Simulation summary

Calculations on a neutral vacancy on the P sublattice (site 2 of 2) in KNaMg$_2$P$_2$ (space group P4mm, No. 99) (24-atom cell) with HSE06 (remark: doubtful: a hybrid seldom loses a moment, so this one has probably kept a false state from its start) yield a calculated max. energy gap near E$_F$ of 1.052 eV, a calculated HOMO-LUMO gap of 0.000 eV, a total spin moment per cell of 0.000 μ_B and a maximum local spin moment of 0.000 μ_B.

With GW (G0W0@r2SCAN), we obtain for Sc$_4$In$_2$AlN$_7$ (space group C2/m, No. 12) a calculated max. energy gap near E$_F$ of 2.012 eV and a calculated HOMO-LUMO gap of 2.012 eV.

With HSE06, we obtain for SrYAgSe$_3$ (space group P2$_1$/m, No. 11) a calculated max. energy gap near E$_F$ of 1.740 eV and a calculated HOMO-LUMO gap of 1.740 eV.

With HSE06, we obtain for Cd$_4$Zn$_3$Te$_7$ (space group Imm2, No. 44) a calculated max. energy gap near E$_F$ of 1.713 eV and a calculated HOMO-LUMO gap of 1.713 eV.

Calculations on neutral P on the Ga site (site 3 of 3) in Ga$_3$Al$_2$N$_4$P (space group Cm, No. 8) (30-atom cell) with HSEsol yield a calculated max. energy gap near E$_F$ of 1.470 eV and a calculated HOMO-LUMO gap of 1.470 eV.

Calculations on TiGa$_6$AlAs$_8$ (space group P1, No. 1) (middle pair) with HISS yield a calculated max. energy gap near E$_F$ of 1.034 eV, a calculated HOMO-LUMO gap of 1.034 eV, a total spin moment per cell of 2 μ_B and a maximum local spin moment of 0.929 μ_B.

With r2SCAN, we obtain for a P dopant on a S site in Mg$_2$AgGaS$_4$ (space group I$\bar{4}$2m, No. 121) (1 in 16) a calculated max. energy gap near E$_F$ of 1.619 eV and a calculated HOMO-LUMO gap of 0.502 eV.

Calculations on a Cu dopant on a Pd site (6-fold site) in MgPd$_3$O$_6$ (space group Cmmm, No. 65) (1 in 12) with PBE0 (remark: doubtful: the run may have ended in a false, metastable or unconverged electronic or spin state) yield a calculated max. energy gap near E$_F$ of 0.816 eV, a total spin moment per cell of 0.500 μ_B and a maximum local spin moment of 0.184 μ_B.

With DD-RSH-CAM, we obtain for K$_7$NbAs$_4$ (space group Pmn2$_1$, No. 31) a calculated max. energy gap near E$_F$ of 2.214 eV and a calculated HOMO-LUMO gap of 2.214 eV. In the lab, it shows a band gap of 1.8 eV.

Calculations on a neutral vacancy on the O sublattice in Rb$_2$AsOF$_5$ (space group I4mm, No. 107) (36-atom cell) with HSE06 yield a calculated max. energy gap near E$_F$ of 5.085 eV and a calculated HOMO-LUMO gap of 5.085 eV.

With HISS, we obtain for a Mn dopant on a Ge site in chalcopyrite magnesium germanium phosphide (1 in 8) a calculated max. energy gap near E$_F$ of 1.238 eV, a calculated HOMO-LUMO gap of 0.000 eV, a total spin moment per cell of 3 μ_B and a maximum local spin moment of 3.804 μ_B. As measured, undoped MgGeP2 (sphalerite, F-43m) has a band gap of 2.0 eV.

Calculations on a Ge dopant on an As site in Bi$_3$AsS$_3$ (space group P2$_1$/m, No. 11) (1 in 4) with SCAN+rVV10 yield a calculated max. energy gap near E$_F$ of 0.365 eV and a calculated HOMO-LUMO gap of 0.000 eV.

Calculations on Ga$_2$Te$_5$ (digallium pentatelluride) (space group I4/m, No. 87) with LDA yield a calculated max. energy gap near E$_F$ of 0.914 eV and a calculated HOMO-LUMO gap of 0.914 eV. Experiment gives Ga2Te5 (I4/m) a smallest direct gap of 1.36 eV (film, optical absorption corrected for scattering).

With vdW-DF3-opt1, we obtain for a neutral S-on-Se antisite (next to 3 Hf) in HfPtS2Se2 (space group P3m1) (24-atom cell) a calculated max. energy gap near E$_F$ of 0.236 eV and a calculated HOMO-LUMO gap of 0.236 eV.

Calculations on Cs3AuO (space group P63/mmc) with HSE06 yield a calculated max. energy gap near E$_F$ of 2.409 eV and a calculated HOMO-LUMO gap of 2.409 eV.

With rVV10, we obtain for Sn substituting for As in AsOF (space group Pna21) (1 in 8) a calculated max. energy gap near E$_F$ of 2.409 eV and a calculated HOMO-LUMO gap of 0.355 eV.

With r2SCAN, we obtain for Au substituting for Cd in MgCdHg2Te4 (space group P-42m) (1 in 4) a calculated max. energy gap near E$_F$ of 0.467 eV and a calculated HOMO-LUMO gap of 0.000 eV.

With HISS, we obtain for PdTeO$_3$ (space group P2$_1$/m, No. 11) a calculated max. energy gap near E$_F$ of 3.014 eV and a calculated HOMO-LUMO gap of 3.014 eV.

With HISS, we obtain for scheelite-type barium tungstate a calculated max. energy gap near E$_F$ of 7.054 eV and a calculated HOMO-LUMO gap of 7.054 eV.

With DD-r2SCANH, we obtain for CaMg$_2$S$_3$ (space group P$\bar{3}$m1, No. 164) a calculated max. energy gap near E$_F$ of 4.601 eV and a calculated HOMO-LUMO gap of 4.601 eV.

With r2SCAN, we obtain for the neutral Ga self-interstitial in GaBP$_2$ (space group Pm, No. 6) (24-atom cell) a calculated max. energy gap near E$_F$ of 0.636 eV and a calculated HOMO-LUMO gap of 0.000 eV.

Calculations on an I dopant on a Te site in CdTe (cadmium telluride) (space group P4$_2$/mnm, No. 136) (1 in 16) with HSE06 yield a calculated max. energy gap near E$_F$ of 1.537 eV and a calculated HOMO-LUMO gap of 0.000 eV. Measurements on undoped CdTe (cubic, F-43m) find a band gap of 1.44 eV (direct).

With HSE06, we obtain for Pd substituting for In in rock-salt InN (space group Fm-3m) (6.25% Pd) (remark: doubtful: a missing or small moment may come from starting with too little spin, or none) a calculated max. energy gap near E$_F$ of 0.957 eV and a calculated HOMO-LUMO gap of 0.000 eV. Experimentally, undoped InN (P63mc) has a band gap of 0.7 eV (photoluminescence).

Calculations on Cd$_2$Sn$_4$Zn$_2$O$_7$N (space group Cm, No. 8) (middle pair) with r2SCAN+rVV10 yield a calculated max. energy gap near E$_F$ of 0.718 eV and a calculated HOMO-LUMO gap of 0.718 eV.

With rev-vdW-DF2, we obtain for a S dopant on a N site (site 2 of 2) in Mg$_3$HfTi$_2$N$_6$ (space group C2/m, No. 12) (1 in 18) a calculated max. energy gap near E$_F$ of 0.821 eV and a calculated HOMO-LUMO gap of 0.000 eV.

With PBEsol, we obtain for a Se dopant on a Te site in Rb$_2$ZnTe$_2$ (space group Ibam, No. 72) (1 in 12) a calculated max. energy gap near E$_F$ of 2.035 eV and a calculated HOMO-LUMO gap of 2.035 eV.

Calculations on a Cd dopant on a Bi site in BiInO$_3$ (bismuth indate) (space group Pnma, No. 62) (1 in 8) with LDA yield a calculated max. energy gap near E$_F$ of 2.283 eV and a calculated HOMO-LUMO gap of 0.000 eV.

Calculations on MgZn5S5Se (space group Pm) with HSE06 yield a calculated max. energy gap near E$_F$ of 3.018 eV and a calculated HOMO-LUMO gap of 3.018 eV.

Calculations on neutral H in an interstitial position in Cd$_4$Hg$_2$Se$_5$Te (space group P3m1, No. 156) (48-atom cell) with HSE06 yield a calculated max. energy gap near E$_F$ of 0.492 eV and a calculated HOMO-LUMO gap of 0.000 eV.

Calculations on a neutral vacancy on the Cl sublattice in a sheet of HgTeCl (36-atom cell) with PBEsol yield a calculated max. energy gap near E$_F$ of 1.003 eV and a calculated HOMO-LUMO gap of 0.000 eV.

Calculations on a Hf dopant on a Nb site in VNbO$_4$ (space group Pmma, No. 51) (1 in 4) with PBE0 (remark: doubtful) yield a calculated max. energy gap near E$_F$ of 2.749 eV.

With LC-ωPBE, we obtain for CaGeP$_2$O$_8$ (space group C2/c, No. 15) a calculated max. energy gap near E$_F$ of 12.29 eV and a calculated HOMO-LUMO gap of 12.29 eV.